Simulation summary

Calculations on tetragonal InCo2Ir2Hf2Si in P-4m2, no. 115 with PBEsol yield a volume of 15 Å³ per atom. With LDA, we obtain for triclinic C7H6ClNO2 in P-1, no. 2 a hole mass (harmonic mean over directions) of 2.872 m_e. Calculations on monoclinic Fe2Ca2N3 in C2/m, no. 12 (uniaxially strained by -1.6% along [010]) with r2SCAN yield a calculated band gap of 0.0 eV. With HSE06, we obtain for orthorhombic V2CuO6 in Amm2, no. 38 a density of 3.292 g/cm³, a mean distance to the nearest neighbour of 1.743 Å, a lattice constant a of 5.135 Å, a lattice constant b of 5.364 Å and a lattice constant c of 9.574 Å. Calculations on trigonal TaSi2C3 in P3m1, no. 156 with r2SCAN+rVV10 yield a density of 6.902 g/cm³, a mean distance to the nearest neighbour of 1.843 Å, a lattice constant a of 2.819 Å, a lattice constant c of 9.546 Å and a mean distance from the Ta site to its 7 nearest neighbours of 2.731 Å. With HSE06, we obtain for tetragonal Cu3Zn4 in I4/mmm, no. 139 (uniaxially strained by +1.5% along [110]) a calculated band gap of 0.0 eV. Calculations on orthorhombic Zn2SnCuO4 in Pmm2, no. 25 with MACE-MPA-0 (machine-learned potential) yield a lowest optical phonon at the zone centre (negative if imaginary) of 57.65 cm⁻¹. Calculations on rhombohedral ZrKS2 in R-3m, no. 166 with OFR2 yield a volume of 22 Å³ per atom. Calculations on HgCl2 in Pnma with HSE06+D3 (remark: doubtful: two programs disagree under rev-vdW-DF2) yield a lattice constant b of 6.163 Å and a lattice constant c of 4.435 Å. Experimentally, it has a = 12.776, b = 5.986, c = 4.333 Å (on the paper's own axes). With r2SCAN+D3(BJ), we obtain for V2Sn3S6Se4 in P3m1 (+2% uniaxial strain along [11-20]) (remark: doubtful: the cells may differ in a second way, such as a distortion that only some of them made, so their differences needn't come from the stated change) a density of states within about 0.4 eV of the Fermi level of 0.267 states/eV per atom. Calculations on C28H30O2S2 in P-1 (at 1.5 GPa) with rVV10 (remark: doubtful: the cell isn't fully relaxed) yield a lowest optical phonon at the zone centre (negative if imaginary) of 45.22 cm⁻¹. Calculations on monoclinic KCsI2O6 in Pm, no. 6 with LMBJ yield a calculated band gap of 4.0 eV.